B2 TiCo; r²SCAN; magnetic moment per atom 0.43 Bohr magnetons per atom
NiCuIn (space group P3m1); LDA; a-axis lattice constant 4.212 Å; length of lattice vector c 5.227 Å; D_calc 9.806 g/cm^3; average nearest-neighbor distance 2.545 Å
Zr2TaMoC4 (space group C2/m), (100)-plane biaxial strain: +3%, cell clamped out of plane; PET-OMat-S (machine-learned potential); E(ε) − E(0) 39.73 meV/atom; average in-plane stress (σxx + σyy)/2 (tensile > 0) 17.00 GPa
tetragonal BiOI (space group P4/nmm); optB88-vdW; average volume per atom 25.5 Å³/atom; vs experiment: volume 24.16 Å³/atom (diffraction)
3R-WS2 (space group R3m), +2% uniaxial strain along [0001]; PBE+D3(BJ); average volume per atom 17.7 Å³/atom; vs experiment: unstrained WS2 (R3m): volume 17.74 Å³/atom (diffraction)
LiBTe2 (space group P3m1); WC; DOS within ~0.2 eV of EF 0.336 states/eV per atom; mean Fermi velocity ⟨vF⟩ 4.012 10⁵ m/s
VWN2 (space group Imm2), uniaxially strained by +1.6% along [001]; PBE; DOS within ~0.2 eV of EF 0.539 states/eV per atom; mean Fermi velocity ⟨vF⟩ 3.725 10⁵ m/s; E(ε) − E(0) 4.239 meV/atom; axial stress under uniaxial loading (tensile positive) 8.949 GPa
Si2CO6 (space group C2); SevenNet-l3i5 (machine-learned potential); lowest ω_opt(Γ) (< 0 if imaginary) 122.4 cm-1
Ba2ZrTiO6 (space group P4/mmm), uniaxially strained by +1% along [110]; PET-MAD-S 1.6 (machine-learned potential); average volume per atom 13.8 Å³/atom
Mg2GeHfO6 (space group R3); PBE (remark: doubtful: it includes the strain energy of another functional's geometry); ΔHf -2.56 eV atom⁻¹
Cs6ZnSnTe6 (space group Cm); PBE (remark: doubtful: it includes the strain energy of another functional's geometry); ΔHf -0.87 eV atom⁻¹
In2Al8P5Sb5 (space group Cm); PBE; calculated bandgap 0.53 eV